Calculations on Ta3NbO10 (P1) (-3% uniaxial strain along [100]) with HSE06 yield a computed electronic band gap of 4.34 eV. With r²SCAN50, we obtain for magnesium acetylide (MgC2) (P42/mnm) (+1.5% (110) biaxial strain, out-of-plane dimension fixed) a computed electronic band gap of 6.62 eV. With HSE06+D3, we obtain for SnGe2SSe5 (Cm) a computed electronic band gap of 0.91 eV. With DD-RSH-CAM, we obtain for COSe (R3m) (on the lattice of COS) a computed electronic band gap of 6.53 eV. With vdW-DF-cx+U, we obtain for Co2Cu2TeO6 (C2/m) a computed electronic band gap of 0.00 eV. With r²SCAN+rVV10, we obtain for CoMnV6 (Cmmm) (external pressure of 5 GPa) a computed electronic band gap of 0.00 eV. With HSE06+D3(BJ), we obtain for C22H12Te4 (P-1) (remark: doubtful: the cell isn't fully relaxed) a computed electronic band gap of 1.40 eV. With PBEsol, we obtain for FeBaGeO6 (P312) a computed electronic band gap of 0.00 eV. Calculations on zinc peroxide (ZnO2) (Pa-3) (uniaxially strained by +3% along [111]) with RS-DDH (remark: doubtful: the k-points may have missed a band edge, or a crossing of bands) yield a computed electronic band gap of 5.09 eV. In experiments on ZnO2 (Pa-3), the band gap is 4.6 eV (nanostructure, optical absorption). With HSE06, we obtain for MnCu4Te3Se (Cm) a computed electronic band gap of 0.00 eV. With AK13, we obtain for barium aluminate (BaAl2O4) (P6322) (uniaxially strained by +2.4% along [0001], zero transverse strain) a computed electronic band gap of 6.76 eV. When BaAl2O4 (P63) is measured, the optical gap is 6.5 eV (roughly, at 10 K, by ultraviolet excitation spectroscopy, on a powder). Calculations on IrNbCa2O6 (Fm-3m) with DD-r²SCANH yield a computed electronic band gap of 2.83 eV. Calculations on AuPt2Sr6 (P-31m) with HSE06 yield a computed electronic band gap of 0.00 eV. Calculations on NbHfB2 (Amm2) with OFR2 yield a computed electronic band gap of 0.00 eV. Calculations on MgAg2SiS4 (Pmn21) (in the unit cell of Ag2CdSiS4) with LAK yield a computed electronic band gap of 2.40 eV. Calculations on Au3AgCo3 (I4mm) with PBEsol yield a computed electronic band gap of 0.00 eV.